Relaxed structures from a DFT study of interstitial Mo in Sb2Se3 (Pnma)

They can include metastable forms and reference structures, such as a clean host or a free molecule. Learned potentials proposed many of the starting structures, and made any amorphous part.

A periodic cell (MoSb24Se36, atomic moments summing to 1.6 μB), relaxed in r2SCAN+rVV10 with forces of up to 0.10 eV/Å left:
61
Lattice="0 0 -11.609 0 -11.9659 0 -12.0115 0 0" pbc="T T T"
Sb -4.258 -4.953 -11.252
Sb -4.276 -8.918 -11.245
Sb -4.238 -0.928 -11.246
Se -10.546 -9.072 -10.894
Se -10.556 -5.028 -10.923
Se -10.435 -1.01 -10.822
Se -6.657 -8.968 -10.202
Se -6.655 -4.965 -10.238
Se -6.657 -0.994 -10.191
Sb -11.805 -6.998 -9.587
Sb -11.75 -3.1 -9.453
Sb -11.767 -11.017 -9.423
Se -3.47 -10.942 -9.431
Se -3.498 -6.954 -9.45
Se -3.47 -2.989 -9.431
Se -9.564 -6.984 -8.104
Se -9.531 -3.008 -8.062
Se -9.525 -10.98 -8.026
Sb -5.65 -10.939 -7.869
Sb -5.705 -6.884 -7.863
Sb -5.658 -2.961 -7.902
Se -0.667 -9.004 -7.267
Se -0.675 -4.952 -7.323
Se -0.628 -0.937 -7.111
Se -4.495 -8.852 -6.573
Se -4.469 -4.936 -6.508
Se -4.461 -1 -6.544
Sb -10.267 -8.928 -6.286
Sb -10.292 -4.958 -6.264
Sb -10.237 -0.991 -6.09
Sb -2.05 -10.859 -5.394
Se -7.402 -10.989 -5.313
Se -7.528 -7.021 -5.276
Se -7.541 -3.02 -5.265
Sb -1.831 -6.936 -5.22
Sb -1.727 -2.835 -5.228
Se -11.401 -6.946 -4.378
Se -11.322 -2.996 -4.294
Se -10.714 -10.955 -4.126
Sb -6.229 -8.982 -3.979
Sb -6.374 -5.004 -3.906
Sb -6.314 -1.038 -3.907
Se -2.661 -8.988 -3.473
Se -2.491 -4.961 -3.483
Se -2.429 -0.819 -3.456
Mo -0.775 -10.67 -2.965
Se -8.433 -8.97 -2.359
Se -8.562 -4.994 -2.337
Se -8.51 -1.011 -2.332
Sb -11.487 -8.433 -1.774
Sb -0.309 -5.007 -1.834
Se -5.35 -10.978 -1.597
Se -5.375 -6.972 -1.582
Se -5.354 -2.987 -1.616
Sb -0.02 -1.078 -1.427
Sb -7.772 -6.983 -0.551
Se -1.504 -7.028 -0.643
Se -1.571 -3.047 -0.574
Se -1.534 -11.144 -0.504
Sb -7.728 -10.983 -0.535
Sb -7.716 -3.001 -0.523

A periodic cell (MoSb48Se72), relaxed in r2SCAN+rVV10:
121
Lattice="0 11.9659 11.609 0 11.9659 -11.609 -12.0115 0 11.609" pbc="T T T"
Se -0.661 10.959 -7.277
Se -0.664 14.964 -7.28
Sb -1.745 8.942 -5.341
Sb -1.747 12.968 -5.345
Sb -6.334 11.019 -3.79
Se -2.508 10.938 -3.559
Se -2.506 14.993 -3.554
Se -2.513 6.95 -3.537
Sb -0.327 6.934 -1.957
Sb -0.322 10.911 -2.023
Sb -0.316 15.009 -2.017
Sb -0.32 18.982 -1.976
Sb -0.369 2.977 -1.939
Se -5.202 12.953 -1.91
Se -5.333 9.102 -1.42
Se -5.334 16.803 -1.423
Sb -8.577 12.952 -0.682
Se -1.562 4.981 -0.605
Se -1.528 8.933 -0.648
Se -1.479 12.971 -0.648
Se -1.517 16.998 -0.648
Se -1.559 20.948 -0.609
Sb -7.727 8.97 -0.43
Sb -4.282 7.093 0.428
Sb -3.856 11.191 0.371
Sb -3.873 14.749 0.355
Sb -4.28 18.835 0.442
Mo -6.079 12.951 0.458
Se -10.579 10.925 0.682
Se -6.677 7.029 1.475
Se -6.96 11.061 1.678
Se -6.956 14.843 1.677
Sb -11.747 12.967 2.017
Se -3.593 9.121 2.215
Se -3.59 16.796 2.216
Se -3.497 5.045 2.252
Se -3.507 20.87 2.254
Se -3.417 12.963 2.388
Se -9.537 8.949 3.567
Se -9.537 12.966 3.571
Se -9.537 16.972 3.567
Sb -5.735 9.051 3.807
Sb -5.729 16.885 3.825
Sb -5.647 5.018 3.867
Sb -5.66 20.918 3.874
Sb -5.742 12.968 4.114
Se -0.658 7.032 4.344
Se -0.634 10.986 4.303
Se -0.633 14.943 4.309
Se -0.649 18.9 4.358
Se -4.448 3.005 5.175
Se -4.474 7.044 5.155
Se -4.475 18.887 5.157
Se -4.453 22.921 5.175
Se -4.474 10.935 5.259
Se -4.468 14.989 5.261
Sb -10.261 6.942 5.382
Sb -10.282 10.952 5.353
Sb -10.284 14.974 5.353
Sb -10.27 18.986 5.378
Sb -1.756 5.019 6.266
Sb -1.75 8.984 6.256
Sb -1.743 12.965 6.28
Sb -1.743 16.948 6.268
Se -7.505 0.981 6.389
Se -7.542 5.006 6.391
Se -7.546 20.892 6.39
Se -7.566 8.942 6.511
Se -7.499 12.945 6.49
Se -7.558 16.956 6.499
Se -11.368 4.948 7.309
Se -11.372 8.947 7.317
Se -11.382 12.963 7.318
Se -11.383 16.987 7.311
Sb -6.339 6.926 7.743
Sb -6.341 18.969 7.747
Sb -6.327 2.911 7.821
Sb -6.34 10.904 7.899
Sb -6.344 14.981 7.894
Se -2.513 7.015 8.068
Se -2.531 10.986 8.085
Se -2.531 14.941 8.086
Se -8.606 3.028 9.218
Se -8.607 22.874 9.221
Se -8.494 6.918 9.391
Se -8.538 10.966 9.398
Se -8.537 14.945 9.399
Se -8.496 18.983 9.388
Sb -0.372 10.975 9.671
Se -5.371 8.946 10.14
Se -5.37 12.954 10.148
Se -5.363 16.965 10.139
Se -1.571 12.967 11.021
Sb -7.728 4.957 11.175
Sb -7.753 8.946 11.192
Sb -7.739 12.945 11.235
Sb -7.747 16.943 11.19
Sb -4.26 10.927 12.08
Sb -4.256 14.994 12.085
Se -10.487 10.964 12.24
Se -10.484 14.962 12.241
Se -10.482 18.958 12.247
Se -10.585 3.028 12.282
Se -10.495 6.969 12.251
Se -6.685 6.907 13.078
Se -6.655 10.944 13.121
Se -6.651 14.967 13.122
Sb -11.74 5.039 13.629
Sb -11.667 8.989 13.605
Sb -11.657 12.969 13.625
Sb -11.658 16.954 13.599
Sb -11.741 20.893 13.626
Se -3.474 12.954 13.867
Se -9.494 8.978 15.16
Se -9.48 12.963 15.166
Se -9.49 16.945 15.164
Sb -5.636 12.97 15.441
Sb -10.273 10.974 16.979
Sb -10.273 14.951 16.983
Se -11.377 9.011 18.915
Se -11.366 12.962 18.913

A periodic cell (MoSb24Se36, charge -1, atomic moments summing to 0.9 μB), relaxed in r2SCAN+rVV10 with forces of up to 0.16 eV/Å left:
61
Lattice="0 0 -11.609 0 -11.9659 0 -12.0115 0 0" pbc="T T T"
Sb -4.259 -5.022 -11.23
Sb -4.272 -8.96 -11.097
Mo -6.248 -2.388 -11.097
Se -10.422 -8.96 -10.952
Se -10.492 -5.045 -10.896
Se -10.543 -0.979 -10.918
Se -6.683 -4.84 -10.268
Se -6.641 -9.042 -10.087
Sb -11.703 -10.896 -9.579
Sb -11.72 -7.046 -9.624
Sb -11.739 -3.019 -9.6
Se -3.901 -2.849 -9.644
Se -3.506 -11.094 -9.506
Se -3.432 -6.979 -9.388
Se -7.185 -1.176 -9.181
Se -9.561 -10.877 -7.998
Se -9.547 -6.987 -8.019
Se -9.588 -3.029 -8.002
Sb -5.62 -11.02 -7.87
Sb -5.579 -7.001 -7.706
Sb -5.772 -3.072 -7.563
Se -0.663 -0.95 -7.277
Se -0.673 -8.938 -7.179
Se -0.68 -4.968 -7.243
Se -4.391 -8.944 -6.44
Se -4.447 -1.048 -6.414
Se -4.321 -5.063 -6.349
Sb -10.277 -8.93 -6.174
Sb -10.297 -5.024 -6.219
Sb -10.294 -0.965 -6.237
Se -7.537 -11.006 -5.266
Sb -1.75 -10.873 -5.29
Se -7.52 -6.958 -5.27
Sb -1.751 -6.923 -5.303
Sb -1.726 -2.946 -5.304
Se -7.518 -3.078 -5.217
Se -11.37 -10.955 -4.27
Se -11.361 -6.947 -4.256
Se -11.346 -2.949 -4.286
Sb -6.294 -1.022 -3.903
Sb -6.462 -8.993 -3.844
Sb -6.291 -5.032 -3.813
Se -2.451 -8.922 -3.472
Se -2.436 -4.93 -3.477
Se -2.443 -0.95 -3.507
Se -8.669 -0.981 -2.539
Se -8.551 -5.071 -2.36
Se -8.59 -9.044 -2.295
Sb -0.214 -8.87 -1.962
Sb -0.235 -4.917 -1.944
Sb -0.274 -0.927 -1.938
Se -5.278 -10.951 -1.808
Se -5.194 -2.946 -1.756
Se -5.393 -7.035 -1.548
Sb -8.672 -2.956 -0.716
Se -1.407 -10.835 -0.618
Sb -7.812 -7.211 -0.57
Se -1.467 -6.909 -0.608
Se -1.459 -2.953 -0.586
Sb -7.357 -11.846 -0.374
Sb -4.068 -0.841 -0.119

A periodic cell (MoSb24Se36, charge -1, atomic moments summing to 0.8 μB), relaxed in r2SCAN+rVV10 with forces of up to 0.11 eV/Å left:
61
Lattice="0 0 -11.609 0 -11.9659 0 -12.0115 0 0" pbc="T T T"
Sb -4.247 -8.925 -11.166
Sb -4.234 -4.914 -11.239
Sb -4.298 -1.006 -11.219
Se -10.315 -1.122 -11.08
Se -10.425 -9.085 -10.941
Se -10.363 -4.991 -10.941
Se -6.643 -4.955 -10.222
Se -6.68 -0.982 -10.161
Se -6.641 -8.933 -10.143
Sb -11.819 -11.089 -9.879
Sb -11.601 -3.026 -9.751
Sb -11.647 -7.054 -9.569
Se -3.533 -10.999 -9.414
Se -3.5 -6.875 -9.413
Se -3.496 -2.962 -9.4
Se -1.172 -9.163 -8.235
Se -9.472 -2.992 -8.035
Se -9.543 -7.091 -7.913
Se -9.946 -10.86 -7.789
Sb -5.682 -10.91 -7.805
Sb -5.654 -6.85 -7.824
Sb -5.684 -2.971 -7.82
Se -0.623 -5.04 -7.288
Se -0.691 -0.862 -7.114
Se -4.504 -8.861 -6.462
Se -4.41 -4.889 -6.48
Se -4.474 -0.963 -6.51
Mo -0.249 -10.375 -6.324
Sb -10.265 -4.994 -6.284
Sb -10.253 -1.078 -6.227
Sb -10.066 -8.842 -5.727
Sb -1.324 -7.84 -5.472
Sb -1.789 -3.233 -5.287
Se -7.457 -11.004 -5.227
Se -7.405 -6.924 -5.193
Se -7.467 -2.987 -5.2
Sb -2.662 -10.878 -5.054
Se -11.4 -3.024 -4.277
Se -11.223 -6.951 -4.068
Se -11.206 -10.9 -4.042
Sb -6.292 -8.984 -3.852
Sb -6.274 -0.996 -3.858
Sb -6.253 -4.952 -3.824
Se -2.525 -5.061 -3.519
Se -2.529 -1.065 -3.45
Se -2.574 -8.902 -3.254
Se -8.48 -8.943 -2.298
Se -8.487 -4.961 -2.32
Se -8.476 -0.973 -2.321
Sb -0.266 -0.988 -2.064
Sb -0.413 -4.949 -1.992
Sb -0.202 -8.943 -1.913
Se -5.34 -6.966 -1.553
Se -5.334 -10.924 -1.532
Se -5.336 -2.959 -1.536
Se -1.461 -10.962 -0.625
Se -1.487 -2.937 -0.564
Sb -7.728 -10.959 -0.512
Sb -7.714 -6.938 -0.501
Se -1.471 -6.941 -0.532
Sb -7.756 -2.978 -0.493

A periodic cell (MoSb24Se36, charge +1, atomic moments summing to 0.8 μB), relaxed in r2SCAN+rVV10 with forces of up to 0.15 eV/Å left:
61
Lattice="0 0 -11.609 0 -11.9659 0 -12.0115 0 0" pbc="T T T"
Sb -4.265 -8.92 -11.222
Sb -4.266 -4.933 -11.207
Sb -4.259 -0.929 -11.228
Se -10.545 -9.061 -10.936
Se -10.516 -5.003 -10.853
Se -10.499 -1.037 -10.858
Se -6.642 -8.954 -10.172
Se -6.675 -4.971 -10.206
Se -6.655 -0.993 -10.156
Sb -11.801 -6.979 -9.605
Sb -11.788 -11.028 -9.515
Sb -11.826 -3.081 -9.542
Se -3.442 -10.94 -9.421
Se -3.487 -6.945 -9.427
Se -3.488 -2.989 -9.392
Se -9.542 -10.973 -8.098
Se -9.571 -7.023 -8.093
Se -9.55 -2.982 -8.086
Sb -5.624 -10.936 -7.851
Sb -5.691 -6.881 -7.85
Sb -5.652 -2.948 -7.824
Se -0.694 -4.969 -7.302
Se -0.7 -9 -7.242
Se -0.657 -0.916 -7.156
Se -4.489 -8.845 -6.548
Se -4.474 -4.936 -6.458
Se -4.441 -0.985 -6.494
Sb -10.269 -8.937 -6.329
Sb -10.218 -1.092 -6.291
Sb -10.315 -4.97 -6.214
Sb -2.004 -10.792 -5.44
Se -7.412 -10.983 -5.314
Se -7.539 -7.017 -5.262
Sb -1.806 -6.89 -5.301
Sb -1.718 -2.806 -5.291
Se -7.549 -3 -5.239
Se -11.381 -6.93 -4.401
Se -11.308 -2.991 -4.361
Se -10.656 -10.994 -3.974
Sb -6.248 -8.98 -3.978
Sb -6.398 -5.004 -3.864
Sb -6.339 -1.022 -3.873
Se -2.593 -8.991 -3.489
Se -2.484 -4.934 -3.519
Se -2.36 -0.832 -3.417
Mo -0.705 -10.672 -3.03
Se -8.428 -8.988 -2.339
Se -8.58 -4.986 -2.302
Se -8.517 -1.013 -2.29
Sb -0.35 -4.999 -1.889
Sb -11.511 -8.431 -1.785
Se -5.342 -10.974 -1.559
Se -5.36 -6.964 -1.575
Se -5.355 -2.983 -1.59
Sb -0.114 -1.147 -1.529
Se -1.491 -7.031 -0.657
Se -1.518 -11.149 -0.579
Sb -7.718 -10.987 -0.5
Sb -7.738 -6.98 -0.526
Se -1.604 -3.139 -0.488
Sb -7.709 -3.014 -0.489

A periodic cell (MoSb48Se72, charge +4, atomic moments summing to 1.7 μB), relaxed in r2SCAN+rVV10:
121
Lattice="0 11.9659 11.609 0 11.9659 -11.609 -12.0115 0 11.609" pbc="T T T"
Se -0.623 10.953 -7.254
Se -0.623 14.97 -7.234
Sb -1.763 12.967 -5.296
Sb -1.812 8.96 -5.25
Sb -6.285 10.922 -4.081
Se -2.532 6.979 -3.466
Se -2.562 10.939 -3.528
Se -2.565 14.98 -3.534
Sb -0.337 2.969 -2.03
Sb -0.367 10.961 -1.902
Sb -0.371 14.957 -1.902
Sb -0.349 6.943 -1.834
Se -5.378 12.96 -1.773
Sb -0.35 18.977 -1.839
Se -5.434 9.048 -1.486
Se -5.436 16.879 -1.505
Sb -7.86 12.957 -1.284
Se -1.481 4.917 -0.566
Se -1.593 8.968 -0.58
Se -1.635 12.958 -0.647
Se -1.597 16.95 -0.585
Se -1.487 21.002 -0.576
Sb -7.807 8.922 -0.468
Sb -4.322 7.069 0.4
Sb -4.326 18.857 0.392
Sb -4.412 11.054 0.493
Sb -4.419 14.876 0.499
Se -10.328 11.159 0.73
Mo -8.616 12.952 1.299
Se -6.728 7.062 1.446
Se -6.846 11.073 1.597
Se -6.848 14.87 1.592
Se -3.49 5.078 2.223
Se -3.628 9.094 2.225
Sb -11.717 12.966 2.249
Se -3.632 16.842 2.224
Se -3.495 20.837 2.217
Se -3.571 12.97 2.309
Se -9.421 8.966 3.621
Se -9.417 16.961 3.644
Se -9.492 12.966 3.709
Sb -5.659 5.049 3.776
Sb -5.656 20.877 3.784
Sb -5.726 9.013 3.95
Sb -5.687 12.97 4.023
Sb -5.722 16.923 3.952
Se -0.603 6.937 4.184
Se -0.602 18.98 4.17
Se -0.684 10.963 4.333
Se -0.687 14.959 4.33
Se -4.487 3.043 5.114
Se -4.481 22.876 5.115
Se -4.465 7.036 5.177
Se -4.458 18.895 5.184
Sb -10.246 6.869 5.318
Se -4.466 10.958 5.271
Se -4.464 14.976 5.273
Sb -10.246 19.057 5.317
Sb -10.317 10.809 5.571
Sb -10.32 15.115 5.596
Sb -1.716 12.961 6.132
Se -7.551 5.071 6.341
Se -7.551 20.842 6.344
Sb -1.809 5.005 6.354
Sb -1.787 8.99 6.358
Sb -1.794 16.917 6.367
Se -7.553 8.982 6.5
Se -7.532 12.965 6.5
Se -7.555 16.939 6.515
Se -11.371 5.014 7.274
Se -11.376 8.916 7.299
Se -11.378 17.006 7.306
Se -11.392 12.956 7.357
Sb -6.281 3.024 7.528
Sb -6.354 6.971 7.804
Sb -6.352 18.94 7.809
Sb -6.361 10.973 7.883
Sb -6.354 14.942 7.891
Se -2.539 6.976 8.143
Se -2.529 10.958 8.067
Se -2.528 14.964 8.079
Se -8.624 3.078 9.018
Se -8.621 22.827 9.027
Se -8.557 6.984 9.371
Se -8.554 10.981 9.399
Se -8.547 14.943 9.404
Se -8.555 18.937 9.383
Sb -0.342 10.974 9.56
Se -5.394 8.956 10.141
Se -5.362 12.958 10.149
Se -5.388 16.965 10.149
Se -1.464 12.96 10.969
Sb -7.808 5.019 11.128
Sb -7.773 8.972 11.211
Sb -7.755 12.953 11.192
Sb -7.765 16.938 11.22
Sb -4.246 10.917 12.051
Sb -4.24 15.002 12.058
Se -10.529 10.998 12.209
Se -10.528 14.915 12.2
Se -10.335 2.824 12.338
Se -10.522 6.998 12.296
Se -10.537 18.918 12.295
Se -6.732 6.887 13.04
Se -6.62 10.943 13.14
Se -6.617 14.975 13.143
Sb -11.721 9.005 13.585
Sb -11.735 12.958 13.585
Sb -11.72 16.906 13.569
Se -3.426 12.956 13.84
Sb -11.635 5.079 13.858
Sb -11.667 20.821 13.887
Se -9.5 9.033 15.114
Se -9.537 12.96 15.12
Se -9.503 16.886 15.11
Sb -5.641 12.961 15.311
Sb -10.281 10.992 16.945
Sb -10.287 14.939 16.941
Se -7.499 12.955 17.877
Se -11.378 8.953 18.9
Se -11.397 12.96 18.892

A periodic cell (MoSb48Se72, charge +2, atomic moments summing to 1.8 μB), relaxed in r2SCAN+rVV10:
121
Lattice="0 11.9659 11.609 0 11.9659 -11.609 -12.0115 0 11.609" pbc="T T T"
Se -0.656 10.95 -7.222
Se -0.624 14.985 -7.224
Sb -1.778 8.972 -5.33
Sb -1.758 12.977 -5.317
Sb -6.266 10.943 -4.042
Se -2.526 6.962 -3.507
Se -2.546 10.956 -3.54
Se -2.556 14.999 -3.544
Sb -0.36 2.974 -2.083
Sb -0.373 14.98 -1.951
Sb -0.366 6.943 -1.916
Sb -0.371 10.964 -1.938
Sb -0.354 18.994 -1.932
Se -5.334 12.988 -1.737
Se -5.396 9.042 -1.516
Se -5.394 16.905 -1.523
Sb -7.831 12.993 -1.191
Se -1.458 4.918 -0.582
Se -1.559 8.96 -0.591
Se -1.583 12.975 -0.634
Se -1.56 16.995 -0.609
Se -1.465 21.018 -0.586
Sb -7.779 8.931 -0.502
Sb -4.288 7.071 0.386
Sb -4.282 18.892 0.387
Sb -4.378 11.067 0.474
Sb -4.375 14.913 0.465
Se -10.329 11.162 0.683
Mo -8.471 13.007 1.346
Se -6.696 7.059 1.417
Se -6.807 11.02 1.563
Se -6.766 14.927 1.69
Sb -11.785 12.966 2.023
Se -3.473 5.072 2.205
Se -3.584 9.081 2.213
Se -3.574 16.884 2.209
Se -3.474 20.88 2.197
Se -3.516 12.981 2.28
Se -9.437 8.981 3.631
Se -9.387 16.944 3.631
Se -9.607 12.972 3.664
Sb -5.639 5.059 3.762
Sb -5.625 20.895 3.786
Sb -5.698 9.028 3.902
Sb -5.66 13.001 3.916
Sb -5.698 16.94 3.894
Se -0.592 6.944 4.226
Se -0.636 10.974 4.279
Se -0.647 14.98 4.29
Se -0.629 18.975 4.282
Se -4.475 3.038 5.096
Se -4.456 22.907 5.097
Se -4.443 7.036 5.153
Se -4.451 10.964 5.233
Se -4.446 14.992 5.223
Se -4.416 18.933 5.165
Sb -10.247 19.016 5.345
Sb -10.266 6.932 5.354
Sb -10.323 10.858 5.529
Sb -10.284 15.056 5.521
Sb -1.726 12.984 6.163
Sb -1.739 16.99 6.247
Se -7.485 0.996 6.279
Sb -1.76 5 6.284
Se -7.531 5.066 6.345
Sb -1.74 8.986 6.262
Se -7.513 20.875 6.346
Se -7.534 12.98 6.444
Se -7.537 8.991 6.479
Se -7.521 16.949 6.474
Se -11.37 4.984 7.305
Se -11.38 8.947 7.314
Se -11.376 17.006 7.322
Se -11.394 12.975 7.358
Sb -6.279 3.029 7.554
Sb -6.329 6.988 7.788
Sb -6.34 10.993 7.815
Sb -6.344 14.946 7.834
Sb -6.317 18.944 7.784
Se -2.503 10.974 8.032
Se -2.527 14.956 8.03
Se -2.525 7.024 8.088
Se -8.601 3.071 9.037
Se -8.58 22.867 9.048
Se -8.533 6.99 9.342
Se -8.525 18.939 9.326
Se -8.536 10.996 9.356
Se -8.533 14.955 9.364
Sb -0.339 10.994 9.558
Se -5.369 8.977 10.099
Se -5.358 12.976 10.129
Se -5.365 16.971 10.11
Se -1.518 12.954 10.953
Sb -7.756 5.067 11.136
Sb -7.753 9.007 11.159
Sb -7.753 12.966 11.167
Sb -7.753 16.95 11.165
Sb -4.242 10.952 12.026
Sb -4.242 15.007 12.027
Se -10.499 10.987 12.215
Se -10.501 14.982 12.209
Se -10.353 2.815 12.269
Se -10.463 6.971 12.263
Se -10.463 18.992 12.254
Se -6.701 6.929 13.017
Se -6.628 10.958 13.099
Se -6.623 14.987 13.107
Sb -11.669 8.983 13.591
Sb -11.686 12.986 13.567
Sb -11.673 16.989 13.569
Sb -11.534 4.994 13.725
Sb -11.568 20.984 13.685
Se -3.447 12.97 13.824
Se -9.471 9.001 15.131
Se -9.499 12.986 15.115
Se -9.49 16.955 15.132
Sb -5.656 12.975 15.317
Sb -10.255 10.995 16.925
Sb -10.267 14.967 16.937
Se -11.353 8.983 18.875
Se -11.38 12.968 18.864

A periodic cell (MoSb48Se72), relaxed in r2SCAN+rVV10:
121
Lattice="0 11.9659 11.609 0 11.9659 -11.609 -12.0115 0 11.609" pbc="T T T"
Se -0.632 10.932 -7.279
Se -0.636 14.944 -7.297
Sb -1.734 8.949 -5.358
Sb -1.719 12.949 -5.354
Sb -6.271 10.942 -3.78
Se -2.515 6.999 -3.498
Se -2.49 10.939 -3.542
Se -2.476 14.945 -3.532
Se -8.447 10.92 -2.2
Sb -0.324 10.957 -1.971
Sb -0.306 14.874 -1.962
Sb -0.353 7.014 -1.863
Sb -0.382 18.855 -1.83
Se -5.339 16.948 -1.463
Se -5.313 8.942 -1.446
Se -5.311 12.935 -1.441
Se -1.496 4.975 -0.644
Se -1.539 9.019 -0.569
Se -1.509 12.924 -0.609
Se -1.503 16.799 -0.567
Sb -7.692 8.932 -0.401
Sb -7.701 12.925 -0.412
Se -1.645 20.466 -0.259
Sb -4.22 6.97 0.481
Sb -4.231 10.962 0.503
Sb -4.247 14.983 0.501
Sb -4.232 19.012 0.508
Se -10.469 10.944 0.683
Se -6.602 6.935 1.523
Se -6.619 10.942 1.541
Se -6.631 14.953 1.54
Sb -11.727 12.886 2.067
Se -3.427 4.964 2.278
Se -3.455 8.943 2.3
Se -3.448 12.963 2.295
Se -3.483 16.978 2.299
Se -3.515 20.945 2.32
Se -9.467 8.963 3.558
Se -9.502 12.939 3.552
Se -9.503 16.953 3.591
Sb -5.645 12.953 3.839
Sb -5.705 16.984 3.802
Sb -5.595 4.986 3.852
Sb -5.637 8.956 3.87
Sb -5.688 20.938 3.857
Se -0.638 18.92 4.289
Se -0.632 7.015 4.355
Se -0.669 14.924 4.413
Se -0.609 11.052 4.479
Se -4.397 2.978 5.185
Se -4.429 6.965 5.224
Se -4.448 10.936 5.199
Se -4.522 15.01 5.153
Se -4.501 18.947 5.206
Se -4.431 22.904 5.19
Sb -10.264 7.021 5.356
Sb -10.243 10.933 5.367
Sb -10.266 14.93 5.38
Sb -10.283 18.918 5.472
Sb -1.743 5.043 6.311
Sb -1.917 13.135 6.27
Se -7.365 0.985 6.434
Sb -1.658 9.146 6.365
Se -7.52 12.949 6.428
Sb -1.812 16.931 6.361
Se -7.492 4.939 6.465
Se -7.518 8.949 6.461
Se -7.554 16.952 6.454
Se -7.527 20.949 6.488
Se -11.393 5.03 7.25
Se -11.347 8.949 7.283
Se -11.348 12.933 7.302
Se -11.337 16.932 7.29
Sb -6.201 2.994 7.788
Sb -6.342 6.958 7.845
Sb -6.341 10.949 7.814
Sb -6.338 14.947 7.775
Sb -6.351 18.924 7.818
Se -2.489 6.996 8.129
Se -2.415 11.132 8.23
Se -2.597 14.935 8.183
Mo -0.597 13.297 8.654
Se -8.382 2.962 9.381
Se -8.526 6.959 9.386
Se -8.514 10.977 9.367
Se -8.506 14.94 9.362
Se -8.515 18.929 9.398
Sb -11.48 3.614 9.868
Sb -0.253 10.906 9.976
Se -5.347 8.969 10.111
Se -5.328 12.953 10.14
Se -5.323 16.928 10.122
Se -1.553 12.872 11.071
Sb -7.715 5.003 11.2
Sb -7.711 8.967 11.207
Sb -7.721 12.942 11.184
Sb -7.702 16.908 11.176
Sb -4.235 11.005 12.051
Sb -4.22 14.949 12.063
Se -10.435 14.914 12.245
Se -10.512 7.032 12.322
Se -10.446 10.966 12.257
Se -10.41 18.858 12.343
Se -10.496 2.952 12.36
Se -6.706 7.004 13.134
Se -6.636 10.972 13.109
Se -6.601 14.942 13.118
Sb -11.684 9.024 13.63
Sb -11.603 12.95 13.617
Sb -11.674 16.89 13.578
Sb -11.722 20.824 13.628
Sb -11.713 5.041 13.735
Se -3.454 12.947 13.878
Se -9.472 8.977 15.19
Se -9.448 12.967 15.194
Se -9.475 16.897 15.176
Sb -5.619 12.952 15.472
Sb -10.246 15.022 16.945
Sb -10.182 10.876 16.955
Se -11.279 8.989 18.954
Se -10.575 12.949 19.314

A periodic cell (MoSb48Se72, charge -2, atomic moments summing to 1.7 μB), relaxed in r2SCAN+rVV10:
121
Lattice="0 11.9659 11.609 0 11.9659 -11.609 -12.0115 0 11.609" pbc="T T T"
Se -0.626 10.949 -7.322
Se -0.623 14.993 -7.261
Sb -1.737 8.925 -5.361
Sb -1.709 12.975 -5.349
Sb -6.261 10.893 -3.895
Se -2.483 6.946 -3.553
Se -2.472 10.967 -3.57
Se -2.46 14.944 -3.532
Sb -0.304 2.964 -2
Sb -0.281 6.932 -2.013
Sb -0.278 10.935 -2.027
Sb -0.234 14.972 -2.022
Sb -0.259 18.933 -1.961
Se -5.202 8.987 -1.825
Se -5.266 12.984 -1.749
Se -5.348 16.891 -1.496
Se -1.452 8.927 -0.655
Se -1.401 12.992 -0.68
Se -1.492 4.961 -0.646
Se -1.464 16.923 -0.641
Se -1.494 20.904 -0.6
Sb -7.347 12.085 -0.326
Sb -4.068 11.087 -0.149
Sb -4.268 6.929 0.375
Sb -4.258 18.914 0.427
Mo -6.245 9.592 0.496
Sb -4.225 14.931 0.501
Se -10.536 10.987 0.696
Se -6.704 7.071 1.304
Se -6.587 14.812 1.543
Se -6.606 18.915 1.522
Se -3.873 9.065 1.99
Sb -11.7 13.027 2.035
Se -3.485 12.781 2.093
Se -3.456 4.999 2.204
Se -3.425 16.898 2.245
Se -3.435 20.931 2.217
Se -7.139 10.773 2.573
Se -9.462 16.955 3.55
Se -9.557 8.849 3.591
Se -9.523 13.013 3.587
Sb -5.596 12.801 3.708
Sb -5.604 16.842 3.839
Sb -5.627 20.891 3.756
Sb -5.573 5.002 3.929
Sb -5.78 8.903 4.023
Se -0.619 6.976 4.331
Se -0.634 10.944 4.312
Se -0.693 18.87 4.323
Se -0.657 14.881 4.351
Se -4.42 2.965 5.148
Se -4.412 18.939 5.118
Se -4.433 22.941 5.129
Se -4.399 10.83 5.18
Se -4.368 14.999 5.227
Se -4.287 6.763 5.349
Sb -10.256 10.953 5.342
Sb -10.308 6.887 5.361
Sb -10.238 14.992 5.382
Sb -10.239 18.944 5.369
Se -7.525 1.012 6.347
Sb -1.716 5.019 6.281
Sb -1.704 8.963 6.281
Sb -1.742 12.934 6.261
Sb -1.778 16.861 6.253
Se -7.461 20.885 6.342
Se -7.525 5.029 6.352
Se -7.501 12.874 6.379
Se -7.487 16.893 6.386
Se -7.526 8.939 6.461
Se -11.38 4.903 7.313
Se -11.36 8.942 7.292
Se -11.321 12.945 7.285
Se -11.308 16.995 7.327
Sb -6.303 14.909 7.684
Sb -6.459 2.971 7.796
Sb -6.303 6.907 7.787
Sb -6.337 10.95 7.818
Sb -6.239 18.952 7.759
Se -2.451 6.975 8.118
Se -2.495 10.927 8.101
Se -2.517 14.894 8.096
Se -8.625 22.994 9.064
Se -8.51 18.898 9.191
Se -8.558 2.916 9.343
Se -8.503 14.893 9.281
Se -8.493 6.91 9.369
Se -8.502 10.902 9.36
Sb -0.324 10.943 9.663
Se -5.362 16.906 10.006
Se -5.33 8.925 10.127
Se -5.335 12.926 10.083
Sb -8.672 21.023 10.862
Se -1.5 12.947 10.999
Sb -7.765 4.747 11.076
Sb -7.717 12.95 11.128
Sb -7.741 16.946 11.057
Sb -7.709 8.859 11.194
Sb -4.243 10.959 12.024
Sb -4.247 14.954 12.048
Se -10.44 6.966 12.23
Se -10.441 10.937 12.227
Se -10.422 14.931 12.236
Se -10.44 2.985 12.253
Se -10.489 18.873 12.283
Se -6.647 14.981 13.033
Se -6.617 10.959 13.082
Sb -11.631 4.969 13.577
Sb -11.657 8.952 13.557
Sb -11.636 12.931 13.557
Sb -11.685 16.868 13.589
Sb -11.72 20.895 13.626
Se -3.475 12.968 13.831
Se -9.476 8.96 15.134
Se -9.482 12.94 15.148
Se -9.514 16.883 15.177
Sb -5.653 12.959 15.428
Sb -10.247 10.939 16.941
Sb -10.272 14.904 17.007
Se -11.317 8.972 18.915
Se -11.374 12.903 18.922
